Simulation summary

Formula, Symmetry, System, Method, Remark, Cell volume per atom [Å³/atom], experimental value
SnFe2F6, P42/mnm, -, PBE+U, -, 14.8, -
Ni3Sb2PCl, C2, -, SevenNet-l3i5 (machine-learned potential), -, 17.6, -
FeRuTe4, P2/m, -, MACE-MPA-0 (machine-learned potential), -, 22.5, -
NbSSe, R3m, -1.6% biaxial strain parallel to (0001), GFN1-xTB (tight binding), -, 16.0, -
TiNiSi2, P4/mmm, -, LDA, -, 12.2, -
tetragonal perovskite TiBaO3, -, +0.75% biaxial strain parallel to (100), GGA-PBE, -, 13.5, unstrained TiBaO3 (P4mm): volume = 12.85 Å³/atom (diffraction)
Sb2Se3, Pnnm, -, SevenNet-0+D3(BJ) (machine-learned potential), -, 25.8, Sb2Se3 (Pnma): volume = 26.92 Å³/atom (diffraction)
Ga5CoLu, P4/mmm, uniaxial strain ∥ [001]: -2%, LDA, -, 15.4, -
GaN, -, -2% biaxial strain parallel to (0001), GGA-PBE, -, 11.4, unstrained GaN (P63mc): volume = 11.52 Å³/atom (diffraction)
SnAl, P-6m2, -, GGA-PBE, -, 25.4, -
Ga2SbAs, P-4m2, +1.5% biaxial strain parallel to (100), LDA, -, 25.4, -
baddeleyite-type TiO2, -, -, MACE-MPA-0 (machine-learned potential), -, 10.0, volume = 8.68 Å³/atom (diffraction)
TaLuO4, P-4m2, external pressure of 12 GPa, GGA-PBEsol, doubtful, 10.3, TaLuO4 (P2/c) at ambient pressure: volume = 11.92 Å³/atom (diffraction)
Nb3WC2, Cm, +0.5% uniaxial strain along [001], r²SCAN, -, 13.7, -
α-NaS, P-62m, +2% uniaxial strain along [11-20], PET-MAD-S 1.6 (machine-learned potential), -, 22.5, unstrained NaS (R-3m): volume = 26.23 Å³/atom (diffraction)
ZrGe, Cmcm, -, RPBE, -, 22.1, -